Calculated properties

At the PET-OMat-S (machine-learned potential) level, Heusler FeCo2Ga shows a volume of 11.7 Å³/atom. Measurements on it find a volume of 11.80 Å³/atom (diffraction).
At the PBEsol level, cubic MgZrPdZn (space group F-43m) shows a volume of 16.9 Å³/atom.
At the PET-MAD-S 1.6 (machine-learned potential) level, monoclinic Pb2CdSn3S6 (space group C2/m) shows a volume of 25.1 Å³/atom.
At the PET-OMAD-S (machine-learned potential) level, tetragonal VPd2Ag (space group P4/mmm) shows a volume of 14.6 Å³/atom.
At the PBEsol level, tetragonal KCuO (space group I4/mmm) shows a volume of 19.3 Å³/atom. Experimentally, KCuO (I4/mmm) has a volume of 19.82 Å³/atom (diffraction).
At the PBEsol level, cubic antiperovskite Ca3SnO ((110) biaxial strain, ε = +1.5%) shows a volume of 22.4 Å³/atom. As measured, unstrained Ca3SnO (Pm-3m) has a volume of 22.59 Å³/atom (diffraction).
At the PBEsol level, hexagonal ordered SrAg3Al0.5Ga1.5 (space group P-6m2) shows a volume of 20.1 Å³/atom.
At the r²SCAN level, monoclinic Rb2AuCuSe2 (space group C2/m) (uniaxially strained by -2% along [001]) shows a volume of 34.0 Å³/atom.
At the PBEsol level, orthorhombic MnCoIrSn (space group Pmmm) shows a volume of 14.2 Å³/atom.
At the r²SCAN level, monoclinic PbCd3S4 (space group Cm) shows a volume of 26.1 Å³/atom.
According to SCAN+rVV10, Ag2SiSn (space group P4/mmm) has a volume of 18.7 Å³/atom.
At the r²SCAN level, cubic HfRhPdSn (space group F-43m) shows a volume of 17.2 Å³/atom.
According to PBEsol, orthorhombic AgAuCuSbS4 (space group P222) has a volume of 26.6 Å³/atom.
At the LDA level, TiIrGe (space group F-43m) shows a volume of 16.7 Å³/atom.
At the PBEsol level, Zr2Cd3 (space group P4/nmm) shows a volume of 20.7 Å³/atom.
At the HSE06 level, orthorhombic ZrGa2 (space group Cmcm) shows a volume of 18.4 Å³/atom. When ZrGa2 (Cmmm) is measured, the volume is 17.69 Å³/atom (diffraction).
According to PET-MAD-S 1.6 (machine-learned potential), RbAsF4 (space group C2) has a volume of 18.6 Å³/atom.
At the PET-OMat-S+D3(BJ) (machine-learned potential) level, orthorhombic HgP2 (space group Pna2_1) shows a volume of 22.8 Å³/atom.
At the PBEsol level, monoclinic In3YSb2Se6 (space group Cm) shows a volume of 27.3 Å³/atom.
At the LDA level, cubic TiPdNiSn (space group F-43m) shows a volume of 14.7 Å³/atom.
According to r²SCAN, MgZn3O4 (space group P-43m) (-3% uniaxial strain along [001]) has a volume of 11.8 Å³/atom.
According to PBEsol+D3(BJ), RbCl2 (space group I4/mmm) has a volume of 30.5 Å³/atom.
At the r²SCAN level, orthorhombic BaZnOTe (space group Cmcm) shows a volume of 23.7 Å³/atom.
At the r²SCAN level, monoclinic AcLaTl2SeS3 (space group Pm) shows a volume of 31.2 Å³/atom.